Crystal; Symmetry; Case; lab value; Functional; Remark; Result
CeCoIn5; P4/mmm; -; -; HSEsol; -; "spin moment of Ce 1.04 μB; spin moment of Co 1.77 μB"
TlBiS2 (thallium bismuth sulfide); R-3m; -; a = 4.15 Å (rhombohedral, hexagonal axes); BEEF-vdW; -; "lattice constant a 4.188 Å; lattice constant c 22.645 Å"
Ba3Ta2Se9; P2_1/c; -; volume = 28.37 Å³/atom (273 K, diffraction); r2SCANh; -; volume 29.3 Å³ per atom
CrF2 (chromium(II) fluoride); P2_1/c; -; formation enthalpy = -181 kcal/mol (single crystal, 298 K); DFT (r2SCAN); -; formation energy -2.72 eV per atom
Zn3As2 (zinc arsenide); P4_2/nmc; -; a = 8.32, c = 11.76 Å (Zn3P2 type); DFT (r2SCAN); -; "lattice constant a 8.316 Å; lattice constant c 11.736 Å"
Cs2PdSe8; I4_1/acd; cell and ions relaxed in r2SCAN+rVV10; -; CAM-B3LYP; -; theoretical least direct gap 4.76 eV
ZnB12O14(OH)10; P21/c; -; -; PBE0; -; "lattice constant a 11.628 Å; lattice constant b 8.612 Å; lattice constant c 8.703 Å; cell angle β 102.13 degrees"
A15 niobium-tin; Pm-3n; -; a = 5.273 Å (diffraction); vdW-DF2; -; lattice constant a 5.430 Å
Rb4Ge(P2Se6)2; Pca2_1; -; -; hybrid DFT (HSE06); -; theoretical least direct gap 2.51 eV
zinc-blende ZnS; F-43m; -; highest zone-centre phonon = 278 cm⁻¹ (at 16 K, by Raman scattering); OFR2; without LO-TO splitting; highest zone-center phonon 279 cm⁻¹
Ba2YCu4O8 (Y-124); Cmmm; -; bulk modulus = 120 GPa (adiabatic); DFT-PBE; -; bulk modulus 102 GPa
2H-gallium(II) sulfide; -; -; C33 = 36 GPa, C44 = 9.8 GPa (Brillouin scattering by Polian et al.), C66 = 44.3 GPa (Brillouin scattering by Polian et al.); vdW-DF3-opt2; -; "elastic constant C33 40.2 GPa; elastic constant C44 10.9 GPa; elastic constant C66 40.9 GPa"